DFT results

ordered Cd₀.₅Zn₀.₅Te (11-20) surface (No. 160), 9.0 Å thin film | DFT (PBEsol) | ionization potential 5.33 eV
InGaNAs (R3m), (11-20) surface, 3.7 Å film | r2SCAN+D3(BJ) | ionization potential 5.44 eV
Al2CO (P-6m2), (11-20) surface, 6.9 Å film | r2SCAN meta-GGA | ionization potential 5.37 eV
Sn3PbO4, neutral Sn vacancy (site 2 of 2) in a sheet, 32-atom cell | PBE+D3(BJ) (remark: doubtful) | ionization potential 5.17 eV
InBP2 (R3m), (11-20) surface, 3.7 Å film | revPBE+D3(BJ) | ionization potential 5.32 eV
low quartz (silicon(IV) oxide), (10-10)-oriented surface, 5.7 Å thin film | r2SCAN meta-GGA | ionization potential 8.96 eV [experiment: SiO2 (amorphous): ionisation energy 9.4 eV]
LiCaGaAs₂ (11-20) surface (No. 156), 8.3 Å thin film | HSE06 hybrid DFT | ionization potential 4.50 eV
ordered Sc₀.₆In₀.₄N (110) surface (No. 139), 9.1 Å thin film | vdW-DF-C09 | ionization potential 4.11 eV
3R-indium(II) selenide, free-standing 2D crystal, 1 monolayer | PBE+D3 | ionization potential 5.98 eV
rock-salt PbTe (Fm-3m), (110) surface, 11.4 Å film | DFT-LDA | ionization potential 4.77 eV [experiment: PbTe (Fm-3m): ionisation energy 5 eV (photoemission threshold)]
In₂Ga₃PAs₄ (100) surface (No. 119), 4.1 Å thin film | TPSS | ionization potential 5.06 eV
CaPbF4 (P21/m), (010) surface, 7.5 Å film | DFT (PBE) | ionization potential 6.58 eV
TiSiC₂ (11-20) surface (No. 160), 8.0 Å thin film | HSE03 | ionization potential 4.53 eV
ZrNCl (zirconium chloronitride) (No. 166), free-standing 2D crystal, 2-layer-thick film | PBE+D2 | ionization potential 6.60 eV
α-GeSe (Pnma), sheet, 1 layer | DFT (PBE) | ionization potential 4.46 eV [experiment: GeSe (orthorhombic (GeS-type, Pnma)): ionisation energy 5.47 eV (photoemission)]
thortveitite-type magnesium diarsenate (110) surface (No. 12), 5.2 Å thin film | r2SCAN meta-GGA | ionization potential 8.05 eV